{"compound": "3C-GeC", "method": "r2SCAN", "crystallographic density D_x [g/cm3]": 5.90, "energy relative to competing phases [meV atom⁻¹]": 368, "cohesive energy per atom [eV per atom]": 5.38}
{"compound": "Co2 Ge3 O8", "space_group": "No. 31", "system": "temperature: 300", "method": "Boltzmann equation in r2SCAN+U", "remark": "without scattering by spins", "average lattice thermal conductivity at 300 K (r2SCAN+U) [W/mK]": 10.86, "smallest principal value of the lattice thermal conductivity tensor at 300 K from the Boltzmann transport equation with r²SCAN+U [W/mK]": 7.95, "κ_L,max/κ_L,min at 300 K from the r²SCAN+U phonon BTE": 1.65}
{"compound": "LiFeGe2O6", "space_group": "C2/c", "method": "r2SCAN+U, with HSE06's ε∞", "low-frequency dielectric constant": 10.5}
{"compound": "Ni1 Pt2 Ta1", "space_group": "No. 59", "method": "r2SCAN", "r.m.s. velocity on the Fermi surface [10⁵ m/s]": 4.19, "ω_p,a [eV]": 4.67, "plasma frequency along the b axis [eV]": 4.12, "ω_p (E ∥ c) [eV]": 2.64}
{"compound": "weberite-type Y3TaO7", "space_group": "No. 20", "method": "r2SCAN with the gap of HSE06, with independent particles", "maximum principal long-wavelength index of refraction": 2.00, "oscillator energy in the single-oscillator model of refractive index dispersion [eV]": 9.9}
{"compound": "Ca5Ga2As6", "space_group": "Pbam", "method": "r2SCAN+rVV10", "bulk elastic modulus [GPa]": 56}
{"compound": "Al2 Fe5 Ga1", "space_group": "No. 123", "method": "r2SCAN", "crystallographic density D_x [g/cm3]": 7.21, "cohesive energy per atom [eV per atom]": 4.15}
{"compound": "Cr1 Se3 Sn1", "space_group": "No. 148", "system": "temperature: 300, mass of: Sn, mass: 28.1", "method": "Boltzmann equation in r2SCAN+rVV10, with Sn's mass set to 28.1", "remark": "without scattering by spins", "κ_l,b (300 K, BTE, r2SCAN, mass substitution on one element) [W/mK]": 10.81, "r²SCAN Boltzmann transport lattice thermal conductivity κ_lat along c at 300 K with an artificial mass for one element [W/mK]": 1.37}
{"compound": "Bi2GeTe4", "space_group": "R-3m", "method": "HSE06", "calculated smallest direct gap [eV]": 0.86, "lab value": "band gap 0.2 eV"}
{"compound": "S4 Zr3", "space_group": "No. 65", "method": "r2SCAN, for the best-conducting or the mean polarisation", "remark": "above a zero of ε1 at 2.62 eV that is too damped to count", "first plasmon energy E_p (best-conducting or mean polarisation) [eV]": 20.30}
{"compound": "Ni2MnAl", "space_group": "Fm-3m", "method": "r2SCAN", "plasma frequency anisotropy ω_p,mid/ω_p,max along the principal axes": 1, "flat-surface solar absorptance [%]": 40, "visible light transmittance of a film 200 nm thick [%]": 0.00, "plasmonic quality factor −ε_1/ε_2 at 555 nm": 0.00, "spectral reflectance at 555 nm [%]": 46, "difference in %R between polarizations (λ = 555 nm) [points]": 0}
{"compound": "Cu5FeO8", "space_group": "F-43m", "method": "r2SCAN+U", "site magnetic moment (max.) [Bohr magnetons]": 3.72, "magnetisation μ_0M [T]": 0.25, "FM stabilisation energy against the most favourable competing order [meV per magnetic atom]": -86}